Calculated properties

Crystal	Symmetry	Case	Functional	Remark	Result	experimental value
monoclinic TiZrGeSi₃	C2	-	PET-OMat-S (machine-learned potential)	-	incompressibility 120 GPa	-
orthorhombic PbS₂	Pnnm	-	TASK	-	theoretical direct gap E_g,dir 1.709 eV	-
Bi2Se3	P21/m	-4.5% biaxial strain in the (100) plane	r²SCAN	without LO-TO splitting	highest optical phonon frequency at Γ 187 cm⁻¹	unstrained Bi2Se3 (R-3m): highest zone-centre phonon = 172.5 cm⁻¹ (Raman)
Tl2ZrBr6	C2/m	-	HSE06	-	V/N 35.5 A^3/atom	-
monoclinic Ga₄SiGe₃Te₄	Cm	-	optB86b-vdW	doubtful: it includes the strain energy of another functional's geometry	ΔE_mix vs. R3̄m GaGeTe and R3̄m GaSiTe 2.520 meV/atom	-
trigonal SnGeSi	P3̄m1	+1.8% shear, axes [112̄0] and [11̄00]	r²SCAN	without LO-TO splitting	highest optical phonon frequency at Γ 423 cm⁻¹	-
tetragonal InMgBr₂Cl	P4/mmm	+1% uniaxial deformation along [110]	SevenNet-0 (machine-learned potential)	-	wavenumber of the lowest-lying optical phonon at the Brillouin zone centre (negative if imaginary) -49.37 cm⁻¹	-
hcp Cd	-	at p = 6 GPa	PBEsol	doubtful: the k-mesh, or the interpolation on it, may be too coarse	V/N 19.1 A^3/atom	Cd (P63/mmc) at ambient pressure: volume = 21.59 Å³/atom (diffraction)
monoclinic ZnHg₃Cd₂S₆	Cm	-	PBEsol+D3	doubtful: it includes the strain energy of another functional's geometry	ΔH_f -0.48 eV/atom	-
TiTa3Si2	Fmm2	+1% biaxial strain in the (001) plane	HSEsol	-	electronic density of states near the Fermi level (within about 0.2 eV) 0.444 states/eV per atom; strain energy E_s 4.332 meV/atom; mean in-plane stress σ_∥ (positive = tensile) 4.417 GPa	-
rhombohedral BiNaTe₂	R3̄m	-	r²SCAN	without LO-TO splitting	highest optical phonon frequency at Γ 143 cm⁻¹	-
monoclinic Lu₂Ge₂O₇	C2/m	-	EV93	-	effective mass of electrons 0.43 m0	-
TaW	Fd-3m	-	LDA (VWN)	-	electronic density of states near the Fermi level (within about 0.2 eV) 0.713 states/eV per atom; mean Fermi velocity ⟨v_F⟩ 6.776 10⁵ m/s	-
tetragonal Cd₂Ni₃W	P4/mmm	-	TPSS	-	electronic density of states near the Fermi level (within about 0.2 eV) 0.585 states/eV per atom	-
CdZn4Al2	C2/m	-	optPBE-vdW	doubtful	electronic density of states near the Fermi level (within about 0.2 eV) 0.330 states/eV per atom	-
CsMg2Cd2As3	Pmmm	-	r²SCAN	without LO-TO splitting	highest optical phonon frequency at Γ 267 cm⁻¹	-